BaPt (P63/mmc): calculated and measured properties

Lattice constant c: expt.: 5.42 Å (293 K, diffraction) | calculated: r2SCAN meta-GGA 5.462 Å; DFT (PBEsol) 5.397 Å
Volume: expt.: 30.01 Å³/atom (293 K, diffraction) | calculated: CHGNet 0.3.0 (machine-learned potential) 31.57 Å³/atom; OFR2 29.4 Å³/atom; HSE06 hybrid DFT 30.52 Å³/atom; DFT-LDA 28.44 Å³/atom; rev-vdW-DF2 30.13 Å³/atom; DFT (PBEsol) 29.23 Å³/atom; r2SCAN meta-GGA 30.49 Å³/atom; r2SCAN+rVV10 29.87 Å³/atom; HISS 30.53 Å³/atom; DFT (PBE) 31.04 Å³/atom; SG4 29.19 Å³/atom; PET-OMat-S (machine-learned potential) 31.59 Å³/atom; MACE-MPA-0 (machine-learned potential) 31.9 Å³/atom; SCAN 30.28 Å³/atom
Lattice constant a: expt.: 5.057 Å (293 K, diffraction) | calculated: r2SCAN meta-GGA 5.073 Å; DFT (PBEsol) 5.003 Å